Relaxed structures from a DFT study of interstitial P in YF3 (Pnma)

They can include metastable forms and reference structures, such as a clean host or a free molecule. Learned potentials proposed many of the starting structures, and made any amorphous part.

A periodic cell (F72PY24, charge -2, atomic moments summing to 0.6 μB), relaxed in r2SCAN with forces of up to 0.17 eV/Å left:
97
Lattice="6.3732 -6.8609 4.3766 -6.3732 -6.8609 -4.3766 6.3732 0 -8.7532" pbc="T T T"
F 2.178 -6.488 -11.478
Y 2.429 -8.643 -10.597
F 1.178 -7.301 -9.15
Y 5.605 -1.904 -9.178
F 3.061 -5.175 -9.137
F 4.914 -12.492 -9.014
Y 5.588 -8.549 -8.985
Y 0.854 -5.14 -8.457
F 3.367 -8.578 -8.327
F 5.323 -3.925 -8.264
F -1.028 -6.372 -8.167
F 5.356 -6.429 -8.201
F 5.414 -10.507 -7.99
F 7.16 -2.188 -7.489
F 8.438 -10.785 -7.082
F 2.11 -10.66 -7.13
F 8.588 -6.483 -7.11
F 2.145 -3.884 -7.111
F 2.155 -6.405 -7.033
P 5.648 -0.428 -7.027
F 0.131 -8.581 -6.901
F 6.536 -8.494 -6.905
Y 4.046 -11.944 -6.78
Y 4.04 -5.138 -6.836
Y 8.712 -8.615 -6.303
Y 2.337 -8.546 -6.29
F -0.122 -5.149 -6.153
F 6.251 -5.125 -6.2
F 4.181 -9.793 -5.973
F -2.095 -7.307 -6.021
F 4.254 -7.277 -6.043
F 4.165 -2.989 -6.021
F 6.153 -11.63 -5.934
F 3.648 -0.301 -5.491
F 9.071 -4.975 -4.971
F 1.063 -2.991 -4.982
F 7.297 -2.944 -4.967
F 1.063 -9.856 -4.891
F 1.048 -7.296 -4.897
F 7.4 -7.269 -4.902
F 3.034 -11.786 -4.752
F 7.44 -9.801 -4.829
F -3.342 -5.178 -4.757
F 3.043 -5.194 -4.794
Y 5.533 -8.569 -4.657
Y -0.826 -8.607 -4.621
Y 5.427 -1.635 -4.58
Y 0.871 -12.008 -4.116
F 9.615 -8.664 -4.148
Y 0.846 -5.153 -4.104
Y 7.139 -5.099 -4.096
F -2.987 -8.559 -3.967
F 3.332 -8.537 -3.962
F -1.051 -6.445 -3.866
F 5.285 -6.434 -3.858
F -1.028 -3.883 -3.861
F -1.046 -10.745 -3.814
F 5.261 -3.868 -3.848
F 3.367 -1.903 -3.796
F 5.329 -10.66 -3.739
F 2.246 -13.322 -2.821
F 8.537 -6.368 -2.838
F 2.174 -3.907 -2.811
F 2.188 -10.693 -2.705
F 2.128 -6.467 -2.743
F 0.218 -1.753 -2.677
F 0.176 -8.567 -2.578
F 6.471 -8.533 -2.588
Y -2.37 -5.205 -2.497
Y 4.005 -5.169 -2.469
Y 4.03 -11.988 -2.428
Y 8.685 -8.553 -2.079
F 0.123 -11.984 -1.966
Y 2.366 -8.589 -1.895
Y 2.404 -1.746 -1.889
F -0.157 -5.222 -1.813
F 6.228 -5.135 -1.813
F 4.254 -7.312 -1.666
F -2.176 -3.115 -1.735
F -2.023 -9.884 -1.568
F 4.256 -9.867 -1.619
F -2.085 -7.309 -1.642
F 4.25 -3.059 -1.585
F 1.097 -3.203 -0.797
F 1.034 -0.424 -0.692
F 7.407 -7.273 -0.607
F 1.054 -9.857 -0.527
F 1.09 -7.293 -0.515
F 3 -5.247 -0.515
Y 5.561 -8.573 -0.292
Y 0.739 -12.106 0.291
Y 0.918 -5.158 0.303
F 3.326 -8.627 0.362
F 5.335 -6.441 0.52
F 2.39 -3.941 1.541
Y 4.149 -5.218 2.083
F 4.297 -7.47 2.604

A periodic cell (F72PY24, charge -2, atomic moments summing to 0.5 μB), relaxed in r2SCAN with forces of up to 0.23 eV/Å left:
97
Lattice="6.3732 -6.8609 4.3766 -6.3732 -6.8609 -4.3766 6.3732 0 -8.7532" pbc="T T T"
F 1.989 -6.281 -11.601
Y 2.215 -8.451 -10.95
F 3.898 -7.135 -10.32
F 3.722 -9.711 -10.197
F 1.085 -7.28 -9.338
F 3.038 -5.023 -9.116
Y 5.521 -1.674 -9.091
Y 5.406 -8.653 -8.867
Y 0.855 -5.125 -8.467
F 5.374 -13.195 -8.279
F 5.328 -3.835 -8.252
F -1.02 -6.452 -8.188
F 5.307 -6.4 -8.246
F 3.359 -8.484 -8.1
F 5.527 -10.633 -7.746
F 8.485 -3.829 -7.246
F 2.177 -10.679 -7.131
F 0.209 -8.593 -7.056
F 2.161 -6.38 -7.111
F 2.144 -3.816 -7.08
F 8.498 -10.695 -7.04
F 8.57 -6.307 -7.001
F 6.374 -1.667 -6.997
Y 4.039 -5.123 -6.866
Y 4.058 -11.977 -6.797
F 6.499 -8.424 -6.82
Y 8.707 -8.518 -6.335
Y 2.37 -1.699 -6.307
Y 2.384 -8.533 -6.199
F -2.155 -7.279 -6.156
F -0.121 -5.088 -6.206
F 6.243 -5.134 -6.196
F 4.26 -2.985 -6.075
F 6.117 -12.117 -5.957
F 4.254 -7.216 -5.965
F 4.236 -0.408 -6.049
F 4.205 -9.824 -5.9
F 1.059 -9.903 -4.999
F 1.004 -7.192 -5.047
F 7.423 -2.967 -5.032
F 7.441 -9.815 -4.891
Y -0.864 -8.585 -4.94
F -5.267 -7.369 -4.878
F 7.499 -7.25 -4.85
F 1.052 -2.977 -4.921
F 3.078 -11.952 -4.761
F -3.348 -5.09 -4.842
F 3.049 -5.106 -4.778
F 9.489 -5.14 -4.708
Y 5.572 -1.691 -4.71
Y 5.563 -8.529 -4.628
Y 0.838 -12.011 -4.151
F -3.085 -8.577 -4.187
Y 0.781 -5.15 -4.096
Y 7.268 -5.084 -4.135
F 3.338 -1.747 -4.073
F 9.727 -8.53 -3.984
F -1.194 -6.281 -4.018
F -1.099 -10.759 -3.948
F 3.343 -8.525 -3.945
F 5.382 -6.381 -3.88
F 5.356 -3.834 -3.91
F 5.35 -10.678 -3.815
F -1.052 -3.791 -3.818
F 2.282 -13.34 -2.866
F 2.078 -3.845 -2.77
F 2.111 -10.754 -2.661
F 2.165 -6.383 -2.745
F 8.512 -6.385 -2.679
F 6.546 -8.542 -2.577
P -0.078 -8.396 -2.556
F 0.124 -1.666 -2.614
Y 4.041 -11.974 -2.496
Y -2.418 -5.114 -2.482
Y 4.019 -5.144 -2.531
F 0.143 -12.619 -2.116
Y 2.318 -1.711 -2.006
F 6.249 -5.109 -1.869
Y 2.41 -8.525 -1.798
F -0.175 -5.169 -1.844
F 4.19 -3.022 -1.818
F 4.315 -7.269 -1.748
F -2.148 -2.952 -1.663
F 4.289 -9.86 -1.65
F -0.719 -10.802 -1.24
F 0.999 -2.991 -0.613
F 7.439 -7.279 -0.544
F 2.998 -5.121 -0.515
F 1.253 -9.733 -0.285
Y 5.56 -8.538 -0.302
F 1.214 -7.234 -0.311
Y 0.816 -11.902 -0.015
Y 0.851 -5.152 0.238
F 3.441 -8.516 0.436
F 5.217 -6.399 0.382
Y 4.093 -5.023 1.974
F 4.244 -7.244 2.712

A periodic cell (F72PY24, charge -3), relaxed in r2SCAN with forces of up to 0.19 eV/Å left:
97
Lattice="6.3732 -6.8609 4.3766 -6.3732 -6.8609 -4.3766 6.3732 0 -8.7532" pbc="T T T"
F 2.267 -6.418 -11.534
Y 2.347 -8.541 -10.639
F 1.079 -7.297 -9.282
F 3.063 -5.123 -9.2
Y 5.559 -8.557 -9.035
Y 5.477 -1.664 -8.971
Y 0.873 -5.143 -8.543
F 3.32 -8.58 -8.371
F 5.253 -10.687 -8.168
F -1.02 -6.62 -8.12
F 5.314 -6.426 -8.147
F 5.277 -3.801 -8.149
F 8.588 -10.738 -7.155
F 2.225 -6.432 -7.187
F 8.512 -6.412 -7.161
F 2.206 -3.805 -7.175
F 2.192 -10.706 -7.073
F 6.565 -8.586 -7.063
F 0.133 -8.667 -6.983
F 8.441 -3.797 -7.046
F 6.491 -1.696 -6.895
Y 4.018 -5.116 -6.814
Y 4.129 -11.918 -6.597
F 0.149 -5.192 -6.47
F 6.433 -12.156 -6.33
Y 8.653 -8.565 -6.257
Y 2.315 -8.527 -6.331
Y 2.382 -1.644 -6.229
F 4.21 -9.703 -6.064
F 6.211 -5.058 -6.135
F 4.255 -7.211 -6.008
F 4.239 -2.967 -6.004
F 4.302 -0.396 -5.957
F -2.168 -7.35 -5.932
F 0.909 -7.232 -5.083
F 7.336 -7.16 -5.083
F 0.979 -9.853 -4.957
F 7.306 -9.881 -4.979
F 9.291 -5.104 -4.856
F 1.079 -2.897 -4.933
F 2.867 -12.087 -4.777
F -1.577 -5.162 -4.76
F 2.971 -5.066 -4.805
F 7.432 -2.999 -4.85
F -5.364 -7.303 -4.749
Y -0.838 -8.579 -4.592
Y 5.546 -1.757 -4.624
F 5.159 -11.245 -4.518
Y 5.42 -8.552 -4.485
Y 0.698 -5.068 -4.288
F 3.018 -8.362 -4.201
Y 0.758 -11.973 -4.081
F 9.675 -8.504 -3.952
Y 7.207 -5.168 -4.017
F -3.059 -8.61 -3.942
F 3.333 -1.711 -3.935
F -1.133 -10.697 -3.843
F 5.232 -6.395 -3.781
F 11.56 -6.385 -3.833
F 5.281 -3.878 -3.849
F -0.734 -6.691 -3.378
F -0.741 -3.572 -3.365
F 7.034 -8.23 -2.99
F 2.03 -13.407 -2.796
F 2.015 -10.715 -2.815
F 2.001 -6.333 -2.83
F 8.669 -6.325 -2.703
F 2.029 -3.79 -2.726
Y 3.985 -12.092 -2.488
F 0.109 -8.789 -2.535
Y -2.251 -5.127 -2.499
Y 3.889 -5.083 -2.474
F 0.134 -1.5 -2.368
P 4.752 -9.641 -2.162
Y 2.361 -8.555 -1.995
F -0.246 -11.981 -1.763
F 6.199 -5.101 -1.808
Y 2.315 -1.7 -1.837
F 4.208 -2.989 -1.658
F -2.169 -9.841 -1.634
F -2.18 -7.283 -1.556
F -2.217 -2.95 -1.552
F -0.264 -5.111 -1.548
F 4.002 -6.99 -1.445
F 2.55 -12.071 -0.762
F 1.027 -7.243 -0.581
F 7.294 -7.233 -0.582
F 1.038 -9.834 -0.508
F 0.993 -2.964 -0.471
F 2.935 -4.949 -0.365
Y 5.453 -8.454 -0.019
Y 0.762 -11.979 0.285
Y 0.79 -5.115 0.339
F 3.268 -8.57 0.494
F 5.243 -6.312 0.596
Y 3.942 -5.091 1.95
F 4.179 -7.264 2.727

A periodic cell (F72PY24, charge -3), relaxed in r2SCAN with forces of up to 0.18 eV/Å left:
97
Lattice="6.3732 -6.8609 4.3766 -6.3732 -6.8609 -4.3766 6.3732 0 -8.7532" pbc="T T T"
F 2.115 -6.387 -11.493
Y 2.341 -8.563 -10.634
F 1.054 -7.302 -9.315
F 3.046 -5.148 -9.144
Y 5.529 -8.599 -9.013
Y 5.4 -1.654 -8.801
Y 0.864 -5.148 -8.497
F 5.36 -13.103 -8.387
F 3.325 -8.505 -8.361
F 5.467 -10.705 -8.205
F 5.298 -6.433 -8.221
F 5.225 -3.869 -8.197
F -0.606 -6.515 -7.77
F 2.222 -10.666 -7.394
F 8.507 -3.849 -7.176
F 8.456 -10.724 -7.111
F 2.139 -6.455 -7.086
F 8.475 -6.445 -7.14
F 2.116 -3.894 -7.102
F 0.148 -8.768 -6.978
F 6.549 -8.509 -7.017
F 6.604 -1.814 -6.95
Y -2.303 -5.211 -6.772
Y 3.99 -5.162 -6.817
F 4.431 -0.767 -6.792
Y 4.022 -12.066 -6.701
Y 2.318 -8.698 -6.268
Y 8.704 -8.592 -6.334
F 6.242 -5.164 -6.259
F 4.381 -9.747 -6.213
F 6.137 -12.147 -6.057
F -0.145 -4.923 -6.05
F 4.21 -7.263 -6.006
F 4.162 -3.034 -6.021
F -2.17 -7.319 -5.906
F 2.716 -11.075 -5.179
F 7.33 -9.905 -5.009
F 0.991 -7.263 -4.962
F 7.373 -7.314 -4.971
F 7.412 -3.006 -4.988
F 9.377 -5.194 -4.933
F 1.114 -2.897 -4.861
F 0.9 -9.739 -4.804
Y 5.508 -8.594 -4.686
F 3.035 -5.135 -4.73
Y -0.914 -8.573 -4.552
F -3.133 -5.019 -4.62
Y 5.408 -1.679 -4.593
P 3.181 -13.7 -4.402
Y 0.934 -12.032 -4.18
F 9.464 -8.692 -4.16
Y 7.248 -5.139 -4.222
Y 0.832 -5.12 -4.091
F 3.304 -8.581 -4.046
F 5.428 -3.971 -3.965
F 5.23 -10.82 -3.919
F -3.06 -8.517 -3.867
F -1.08 -10.708 -3.791
F 5.345 -6.451 -3.817
F -1.039 -6.397 -3.812
F -0.993 -3.806 -3.771
F 3.613 -2.607 -3.598
F 8.515 -6.399 -2.883
F 2.128 -6.454 -2.772
F 2.176 -10.685 -2.75
F 6.485 -8.785 -2.724
F 0.215 -1.562 -2.734
F 1.966 -3.968 -2.567
F 0.095 -8.549 -2.517
Y 4.022 -5.025 -2.505
Y -2.368 -5.119 -2.447
Y 2.314 -1.649 -2.055
F 1.914 -12.963 -1.992
Y 2.348 -8.554 -1.96
Y 8.647 -8.5 -2.002
F -0.259 -11.903 -1.835
F -0.21 -5.202 -1.765
F 6.2 -4.953 -1.803
F 4.224 -9.819 -1.681
F 4.202 -7.259 -1.693
F -2.119 -2.988 -1.667
F -2.17 -9.862 -1.611
F -2.139 -7.27 -1.648
F 4.125 -3.053 -1.391
F 6.958 -7.202 -0.997
F 1.114 -9.842 -0.58
F 1.039 -7.279 -0.56
F 0.873 -3.002 -0.581
F 3.012 -5.209 -0.419
F 0.954 -0.599 -0.392
Y 5.478 -8.568 -0.285
Y 0.927 -12.056 0.03
Y 0.807 -5.112 0.233
F 3.294 -8.567 0.362
F 5.285 -6.412 0.531
Y 3.997 -5.153 1.853
F 4.224 -7.327 2.709

A periodic cell (F72PY24, charge -4, atomic moments summing to 0.7 μB), relaxed in r2SCAN with forces of up to 0.12 eV/Å left:
97
Lattice="6.3732 -6.8609 4.3766 -6.3732 -6.8609 -4.3766 6.3732 0 -8.7532" pbc="T T T"
P 0.008 -6.867 -10.94
Y 2.296 -8.575 -10.685
F 3.069 -5.328 -9.106
Y 5.621 -8.586 -9.02
Y 0.802 -5.267 -8.789
Y 5.591 -1.618 -8.71
F 1.3 -7.65 -8.591
F 3.48 -8.674 -8.371
F 5.182 -3.981 -8.327
F 5.396 -10.702 -8.203
F 5.39 -6.456 -8.167
F -1.055 -6.457 -8.045
F 6.926 -2.724 -7.277
F 2.176 -3.858 -7.167
F 1.995 -10.729 -7.115
F 8.612 -6.45 -7.071
F 8.543 -10.784 -7.031
F 6.526 -8.603 -6.929
F 2.063 -6.248 -6.914
Y 4.095 -12.032 -6.817
F -0.105 -8.679 -6.812
Y 3.992 -5.154 -6.837
Y 2.161 -8.501 -6.562
Y 8.771 -8.595 -6.288
F 6.24 -5.143 -6.197
F 4.155 -7.3 -6.056
F 4.216 -2.966 -6.093
F 3.908 -9.744 -6.032
F -2.204 -7.308 -5.909
F -0.301 -5.207 -5.943
F 5.835 -11.018 -5.84
F 3.736 -0.397 -5.689
F 7.373 -7.291 -4.959
F 1.015 -3.034 -5.017
F 1.06 -9.846 -4.917
F 1.031 -7.351 -4.914
F -3.316 -5.002 -4.869
F 7.37 -3.043 -4.916
F 3.09 -11.88 -4.776
F 7.584 -9.764 -4.796
Y 5.497 -8.72 -4.758
F 3.063 -5.133 -4.751
F 9.278 -5.075 -4.763
Y -0.872 -8.627 -4.595
Y 5.436 -1.655 -4.642
F 11.461 -6.093 -4.536
Y 0.891 -11.982 -4.153
Y 0.843 -5.19 -4.11
Y 7.143 -5.163 -4.104
F -3.069 -8.728 -3.97
F 9.696 -8.42 -4.023
F 5.279 -6.463 -3.885
F 5.268 -3.897 -3.878
F 3.34 -1.888 -3.871
F -1.04 -10.765 -3.833
F 3.49 -8.57 -3.807
F -1.016 -6.478 -3.749
F -0.995 -3.854 -3.733
F 5.419 -10.686 -3.596
F -3.723 -6.493 -3.055
F 2.223 -13.302 -2.839
F 2.192 -10.667 -2.762
F 2.146 -6.501 -2.786
F 8.451 -6.406 -2.79
F 2.126 -3.904 -2.803
F 0.319 -1.686 -2.803
F 0.204 -8.597 -2.561
F 6.426 -8.505 -2.621
Y 3.991 -5.175 -2.496
Y 4.04 -11.982 -2.435
Y -2.213 -5.14 -2.308
Y 8.601 -8.61 -2.07
F 0.122 -11.934 -1.938
Y 2.398 -8.574 -1.878
Y 2.353 -1.768 -1.935
F -0.037 -5.24 -1.752
F 6.189 -5.152 -1.813
F -1.975 -9.884 -1.634
F 4.264 -9.846 -1.568
F -2.057 -7.343 -1.583
F 4.245 -7.249 -1.586
F 4.199 -3.085 -1.606
F -2.159 -3.031 -1.585
F 0.979 -3.063 -0.768
F 1.074 -0.428 -0.704
F 7.408 -7.271 -0.623
F 2.901 -5.184 -0.565
F 1.123 -9.853 -0.496
F 1.112 -7.285 -0.488
Y 5.55 -8.561 -0.261
Y 0.951 -12.093 0.268
F 3.328 -8.616 0.38
Y 0.894 -5.03 0.383
F 5.36 -6.4 0.539
F 2.483 -4.002 1.656
Y 4.23 -5.247 2.188
F 4.33 -7.501 2.543

A periodic cell (F72PY24, charge -5), relaxed in r2SCAN:
97
Lattice="6.3732 -6.8609 4.3766 -6.3732 -6.8609 -4.3766 6.3732 0 -8.7532" pbc="T T T"
F 2.162 -6.478 -11.557
Y 2.411 -8.546 -10.635
F 2.906 -5.165 -9.351
F 1.114 -7.253 -9.276
Y 5.57 -8.535 -9.034
Y 5.515 -1.739 -8.99
F 3.347 -8.586 -8.394
Y 0.895 -4.999 -8.377
F -0.972 -6.44 -8.186
F 5.386 -6.374 -8.233
F 5.343 -3.874 -8.24
F 5.375 -13.311 -8.129
F 5.391 -10.689 -8.124
F 8.51 -10.747 -7.185
F 6.712 -8.551 -7.212
F 2.5 -3.966 -7.171
F 2.244 -6.43 -7.116
F 8.578 -3.771 -7.148
F 2.19 -10.75 -7.034
F 0.186 -8.554 -6.95
F 6.59 -1.713 -6.965
Y 4.179 -11.965 -6.675
Y 4.237 -5.206 -6.589
Y 2.424 -8.563 -6.295
Y 8.749 -8.606 -6.34
F 6.5 -5.023 -6.348
F 6.368 -12.062 -6.152
F 4.348 -7.458 -6.232
F -0.134 -5.142 -6.206
F 4.237 -9.85 -6
F -2.195 -7.266 -6.039
F 4.396 -2.994 -6.031
F 4.309 -0.456 -5.971
F 7.454 -7.226 -5.223
F 7.388 -9.873 -5.135
F 1.022 -7.256 -4.97
F -5.331 -7.32 -4.925
F 2.871 -5.08 -4.865
F 9.449 -4.94 -4.884
F 1.01 -3.027 -4.925
F 7.516 -2.955 -4.892
F 1.255 -9.701 -4.763
Y -0.844 -8.696 -4.777
F -3.296 -5.11 -4.761
F 3.059 -12.166 -4.747
Y 5.624 -1.709 -4.669
F 5.103 -6.052 -4.553
Y 5.655 -8.398 -4.306
Y 7.337 -5.237 -4.113
Y 0.802 -5.125 -4.111
F 5.17 -10.855 -4.016
F 9.68 -8.695 -4.028
F 3.368 -8.39 -4.036
F -1.063 -6.441 -3.879
F -1.091 -3.879 -3.885
F 5.416 -3.808 -3.856
F 3.556 -1.755 -3.917
F -2.853 -8.528 -3.799
F -0.963 -10.683 -3.644
F 9.064 -6.442 -3.103
F 6.857 -9.656 -2.887
F 2.187 -10.707 -2.78
F 2.115 -6.379 -2.807
F 2.03 -3.841 -2.751
F 2.078 -13.098 -2.551
F 0.056 -8.494 -2.625
Y 4.002 -11.992 -2.484
Y -2.359 -5.149 -2.517
Y 4.204 -5.182 -2.37
F -0.076 -1.81 -2.429
P 6.398 -6.847 -2.201
Y 2.187 -1.63 -2.194
Y 2.246 -8.591 -2.108
Y 8.592 -8.514 -2.031
F -0.164 -5.122 -1.815
F 4.234 -9.807 -1.744
F -0.285 -12.003 -1.564
F -2.086 -9.811 -1.589
F -2.112 -7.216 -1.594
F -2.154 -3.065 -1.626
F 3.923 -2.868 -1.606
F 5.941 -4.037 -1.517
F 3.732 -7.256 -1.296
F 1.037 -9.865 -0.651
F 1.049 -7.246 -0.647
F 1.085 -2.961 -0.54
F 3.118 -5.001 -0.372
Y 5.46 -8.459 -0.287
Y 7.143 -5.297 -0.098
F 7.696 -7.643 0.146
Y 0.911 -5.095 0.213
Y 0.855 -12.02 0.258
F 3.353 -8.755 0.491
F 5.345 -6.468 0.824
F 2.255 -6.419 1.497
Y 4.05 -5.089 1.943
F 4.173 -7.276 2.857

A periodic cell (F72PY24, charge -5, atomic moments summing to 1.5 μB), relaxed in r2SCAN with forces of up to 0.19 eV/Å left:
97
Lattice="6.3732 -6.8609 4.3766 -6.3732 -6.8609 -4.3766 6.3732 0 -8.7532" pbc="T T T"
F 2.163 -6.476 -11.555
Y 2.41 -8.545 -10.635
F 1.115 -7.252 -9.275
F 2.914 -5.166 -9.342
Y 5.573 -8.533 -9.037
Y 5.505 -1.738 -8.983
F 3.341 -8.595 -8.399
Y 0.892 -4.994 -8.384
F -0.967 -6.435 -8.175
F 5.386 -6.374 -8.239
F 5.343 -3.875 -8.248
F 5.366 -13.311 -8.142
F 5.39 -10.686 -8.129
F 8.507 -10.751 -7.178
F 6.705 -8.538 -7.199
F 2.479 -3.965 -7.163
F 2.238 -6.427 -7.116
F 8.578 -3.769 -7.145
F 2.151 -10.761 -7.026
F 0.175 -8.565 -6.951
F 6.586 -1.706 -6.962
Y 4.154 -11.97 -6.707
Y 4.228 -5.199 -6.61
F 6.5 -5.024 -6.361
Y 2.404 -8.563 -6.309
Y 8.747 -8.601 -6.327
F 6.348 -12.07 -6.16
F 4.332 -7.465 -6.246
F -0.123 -5.13 -6.204
F 4.216 -9.857 -6.006
F -2.188 -7.269 -6.037
F 4.402 -2.994 -6.04
F 4.3 -0.433 -5.974
F 7.378 -9.891 -5.153
F 7.432 -7.255 -5.147
F 1.018 -7.26 -4.98
F -5.332 -7.32 -4.92
F 9.452 -4.925 -4.895
F 1.033 -3.061 -4.911
F 7.505 -2.949 -4.89
F 1.258 -9.709 -4.76
Y -0.841 -8.701 -4.77
F -3.29 -5.101 -4.755
F 2.89 -5.088 -4.848
F 3.083 -12.151 -4.728
Y 5.615 -1.69 -4.68
F 5.114 -6.055 -4.587
Y 5.603 -8.44 -4.376
F 3.344 -8.406 -4.055
Y 7.282 -5.198 -4.139
Y 0.811 -5.144 -4.099
F 5.167 -10.847 -4.02
F 9.665 -8.693 -4.043
F -1.064 -6.443 -3.879
F -1.08 -3.885 -3.886
F 5.392 -3.773 -3.87
F 3.536 -1.746 -3.935
F -2.863 -8.529 -3.809
F -0.951 -10.665 -3.626
F 9.05 -6.441 -3.145
F 6.835 -9.621 -2.914
F 2.208 -10.7 -2.772
F 2.124 -6.402 -2.804
F 2.024 -3.841 -2.74
F 0.077 -8.486 -2.617
F 2.095 -13.091 -2.536
Y 4.023 -11.992 -2.469
Y -2.359 -5.151 -2.516
Y 4.246 -5.21 -2.425
F -0.077 -1.81 -2.417
P 6.397 -6.848 -2.2
Y 2.197 -1.636 -2.171
Y 2.271 -8.585 -2.075
Y 8.55 -8.487 -1.977
F 4.271 -9.795 -1.75
F -0.16 -5.129 -1.817
F -0.278 -12.016 -1.578
F -2.082 -9.806 -1.596
F -2.113 -7.219 -1.597
F -2.154 -3.067 -1.629
F 3.945 -2.87 -1.615
F 5.963 -4.073 -1.49
F 3.744 -7.256 -1.254
F 1.036 -9.869 -0.645
F 1.059 -7.246 -0.633
F 1.085 -2.958 -0.532
F 3.134 -5.002 -0.357
Y 5.514 -8.497 -0.262
Y 7.197 -5.255 -0.028
F 7.686 -7.64 0.183
Y 0.921 -5.096 0.205
Y 0.851 -12.023 0.261
F 3.349 -8.77 0.5
F 5.369 -6.439 0.744
F 2.236 -6.42 1.529
Y 4.052 -5.093 1.928
F 4.191 -7.275 2.822

A periodic cell (F72PY24, charge -3), relaxed in r2SCAN with forces of up to 0.16 eV/Å left:
97
Lattice="6.3732 -6.8609 4.3766 -6.3732 -6.8609 -4.3766 6.3732 0 -8.7532" pbc="T T T"
F 2.165 -6.466 -11.553
Y 2.41 -8.548 -10.651
F 2.929 -5.151 -9.32
F 1.124 -7.259 -9.249
Y 5.563 -8.534 -9.019
Y 5.52 -1.739 -8.988
F 3.333 -8.605 -8.385
Y 0.909 -5.032 -8.404
F -0.99 -6.431 -8.19
F 5.372 -6.375 -8.227
F 5.347 -3.877 -8.227
F 5.39 -10.696 -8.139
F 8.519 -10.735 -7.195
F 8.596 -6.415 -7.194
F 6.65 -8.515 -7.122
F 2.249 -6.421 -7.087
F 2.461 -3.96 -7.107
F 8.577 -3.785 -7.143
F 2.128 -10.799 -7.016
F 0.158 -8.577 -6.933
F 6.587 -1.705 -6.949
Y 4.17 -11.988 -6.726
Y 4.229 -5.218 -6.597
Y 2.388 -8.574 -6.323
Y 8.747 -8.603 -6.328
F 6.504 -5.05 -6.329
Y 2.306 -1.699 -6.325
F 6.344 -12.091 -6.16
F 4.325 -7.487 -6.23
F -0.105 -5.118 -6.222
F -2.198 -7.275 -6.069
F 4.214 -9.868 -5.985
F 4.406 -3.004 -6.027
F 4.323 -0.462 -5.988
F 7.352 -9.917 -5.182
F 1.041 -7.265 -4.966
F 7.448 -7.298 -5.039
F -5.318 -7.32 -4.929
F 9.448 -4.984 -4.871
F 1.005 -3.011 -4.948
F 7.509 -2.965 -4.881
F 3.016 -12.158 -4.787
F 1.239 -9.731 -4.781
Y -0.858 -8.664 -4.751
F -3.281 -5.091 -4.768
F 2.938 -5.04 -4.768
Y 5.628 -1.699 -4.662
F 5.115 -6.09 -4.566
Y 5.608 -8.506 -4.461
Y 0.817 -12.05 -4.317
Y 7.324 -5.195 -4.168
Y 0.798 -5.135 -4.119
F 5.189 -10.825 -3.998
F 9.682 -8.694 -4.003
F 3.41 -8.398 -3.992
F 3.488 -1.795 -4.013
F -1.071 -6.436 -3.908
F -1.083 -3.869 -3.898
F -2.878 -8.544 -3.834
F 11.736 -6.444 -3.798
F 5.422 -3.824 -3.831
F -0.925 -10.639 -3.595
F 6.899 -9.518 -2.954
F 9.008 -6.462 -3.047
F 2.209 -10.689 -2.79
F 2.101 -6.373 -2.792
F 2.021 -3.831 -2.754
F 0.081 -8.465 -2.619
F 2.1 -13.07 -2.55
Y 4.039 -11.981 -2.455
Y -2.358 -5.148 -2.502
Y 4.118 -5.136 -2.452
F -0.08 -1.783 -2.45
P 6.398 -6.845 -2.2
Y 2.195 -1.617 -2.184
Y 2.255 -8.568 -2.052
F 4.295 -9.757 -1.759
F -0.16 -5.131 -1.832
F -0.225 -12.041 -1.655
F 3.963 -2.874 -1.674
F -2.096 -9.822 -1.58
F -2.114 -7.229 -1.601
F -2.153 -3.051 -1.634
F 3.791 -7.234 -1.355
F 5.897 -4.175 -1.444
F 1.033 -9.859 -0.636
F 1.061 -7.252 -0.601
F 1.079 -2.958 -0.554
F 3.117 -5.003 -0.397
Y 5.474 -8.5 -0.234
Y 0.86 -12.022 0.241
F 7.686 -7.604 0.16
Y 0.906 -5.095 0.209
F 3.35 -8.71 0.473
F 5.349 -6.398 0.64
Y 4.05 -5.092 1.93
F 4.2 -7.28 2.796
